Calculated properties

Within r2SCAN, corrected for spin-orbit coupling, Au2Sc [I4/mmm] is found to have a formation energy of -0.90 eV per atom. In experiments on Au2Sc (I4/mmm), the formation enthalpy is -250.2 kJ/mol (high-temperature direct synthesis calorimetry).